First-principles data

Task: estimate the AM05 result for CsRb4AgO2Te [P4/mmm] (remark: doubtful: it includes the strain energy of another functional's geometry).
Answer: energy relative to the composition-weighted average of Cs₅AgO₂Te and Rb₅AgO₂Te in their P4/mmm forms 0.851 meV atom⁻¹

Q: What does LAK give for AlBN₂ [#31] (under 12 GPa pressure)?
A: The cell volume per atom is 7.8 Å3/atom.

Task: estimate the PBEsol+DMFT result for NbWSi₂C₄ [#156].
Answer: max. long-lived d moment (PM state) 0.049 Bohr magnetons, largest instantaneous d-shell moment m_inst 1.629 Bohr magnetons and effective mass enhancement 1.025

Task: estimate the PBEsol result for C40 chromium disilicide (under uniaxial strain of +3% in the [11-20] direction).
Answer: lowest ω_opt(Γ) (< 0 if imaginary) 200.7 cm⁻¹

Q: What does SCAN+rVV10 give for La₂C₂N₄ClF [#6]?
A: The cell volume per atom is 15.0 Å3/atom.

Task: estimate the GFN1-xTB (tight binding) result for B3N2P [C222] (remark: without LO-TO splitting).
Answer: ω_max(Γ) 1053 cm⁻¹

Q: What does PBEsol give for BaSrZnTeO₆ [#216]?
A: The bulk modulus B is 136 GPa.

Task: estimate the PET-OMat-S (machine-learned potential) result for Mg2Cu [P63/mmc].
Answer: cell volume per atom 17.6 Å3/atom
As measured, Mg2Cu (Fddd) has a volume of 18.22 Å³/atom (diffraction).

Task: estimate the PET-OMat-S (machine-learned potential) result for CuAsS [#164].
Answer: E_form -0.10 eV/atom
In the lab, CuAsS (Pnma) shows a formation enthalpy of -64.11 kJ/mol, or -0.2215 eV/atom (298 K, EMF with Cu+ solid electrolyte).

Q: What does r2SCAN give for VMoC₂ [#160]?
A: The ρab (phonon-limited, 300 K) is 27.39 μΩ-cm, the phonon-limited resistivity along the c axis at 300 K is 18.00 μΩ-cm, the electron-phonon coupling constant λ is 0.496 and the 300 K electron mean free path is 4.819 nm.

Task: estimate the HSE06 result for BaMgO₂ [#129] (under 8 GPa pressure).
Answer: cell volume per atom 14.0 Å3/atom

Q: What does HSE06 give for La₂Pd₂O₅ [#84] (applied [001]–[110] shear of +1.5%)?
A: The computed direct band gap is 2.965 eV.

Task: estimate the GW (G0W0@HSE06) result for Cs₅AuO₂S [#123].
Answer: computed energy band gap 2.49 eV

Task: estimate the PBEsol result for VCr3SeS5 [P1] (remark: not the ground state).
Answer: net magnetic moment μ 0.97 μ_B/atom

Task: estimate the r2SCAN result for SrCaNCl [#186].
Answer: cell volume per atom 21.0 Å3/atom

Task: estimate the LAK result for Th₂N₂Se [#164] (under uniaxial strain of -1% in the [1-100] direction).
Answer: computed direct band gap 2.075 eV

Task: estimate the r2SCAN result for K₂Ag₂Cd₂Se₃S [#1].
Answer: harmonic mean of the directional hole effective masses 0.925 m0 and maximum phonon frequency at Γ (simulation cell) 318.9 cm⁻¹

Task: estimate the HSE06 result for GaAlBi₂ [#160].
Answer: lowest ω_opt(Γ) (< 0 if imaginary) 34.42 cm⁻¹

Q: What does DSH give for RbH₂SI [#51]?
A: The computed energy band gap is 6.72 eV.

Q: What does PBEsol give for Zr2VN [Immm]?
A: The cell volume per atom is 15.7 Å3/atom.

Task: estimate the MACE-MPA-0 (machine-learned potential) result for HfTi₃Al₂ [#164] (remark: without LO-TO splitting).
Answer: ω_max(Γ) 342 cm⁻¹

Task: estimate the PBEsol result for MoW₂N₆ [#21].
Answer: transverse acoustic velocity vT in polycrystalline form 2.130 km s⁻¹ and Debye temperature from elastic constants 261.4 K

Task: estimate the LDA result for MgAgZn [I4mm].
Answer: cell volume per atom 15.8 Å3/atom

Q: What does RPA@r²SCAN give for WMoCSi [#25]?
A: The E_form is 0.07 eV/atom.

Q: What does LDA give for Ta2VSi6 [C222] (remark: doubtful: it includes the strain energy of another functional's geometry)?
A: The E_form is -0.54 eV/atom.

Q: What does HSE06 give for Ag₂CdZrS₄ [#121] ((100) plane strained biaxially by -1.5%, remaining dimensions unchanged)?
A: The computed energy band gap is 2.32 eV.

Task: estimate the AM05 result for Ni2As [Fm-3m].
Answer: DOS within ~0.2 eV of EF 0.866 states/eV per atom, mean carrier speed at the Fermi energy 4.348 10⁵ m/s, polycrystalline shear modulus in the Voigt-Reuss-Hill approximation 24.35 GPa, Young's modulus (Voigt–Reuss–Hill average) 69.77 GPa, elastic constant C11 179.2 GPa and elastic constant C12 169.9 GPa

Q: What does LDA give for HfNi2Si2 [I4/mmm] (+1% uniaxial strain along [001])?
A: The DOS within ~0.2 eV of EF is 0.532 states/eV per atom, the energy difference ΔE with respect to the unstrained lattice is 0.655 meV atom⁻¹ and the stress along the uniaxial loading direction (positive for tension) is 1.759 GPa.

Task: estimate the r2SCAN result for Ta₂Fe [#164] (under 2.5 GPa pressure).
Answer: lowest ω_opt(Γ) (< 0 if imaginary) 135.4 cm⁻¹

Task: estimate the PBEsol result for NbRh₂Zn [#123] (constrained to the MoRh₂Zn lattice).
Answer: DOS within ~0.2 eV of EF 0.699 states/eV per atom, mean carrier speed at the Fermi energy 5.609 10⁵ m/s, orientationally averaged unscreened plasma frequency 7.180 eV, ab-plane unscreened plasma frequency 7.178 eV, ωp ∥ c 7.185 eV and ⟨ρλ⟩ (orientational average) 6.206 10⁻¹⁶ Ω m²

Task: estimate the HSE06 result for CoNiCuAl₂ [#156] (applied [0001]–[1-100] shear of +4.5%).
Answer: DOS within ~0.2 eV of EF 0.372 states/eV per atom, energy difference ΔE with respect to the unstrained lattice 4.039 meV atom⁻¹ and shear stress τ 2.197 GPa

Task: estimate the HSE06 result for 3R-silver gallium oxide (applied [11-20]–[0001] shear of +1.5%).
Answer: computed direct band gap 3.447 eV, energy difference ΔE with respect to the unstrained lattice 0.123 meV atom⁻¹ and shear stress τ 0.219 GPa
Experiment gives unstrained AgGaO2 (β, cristobalite structure, Pna21) a band gap of 2.18 eV.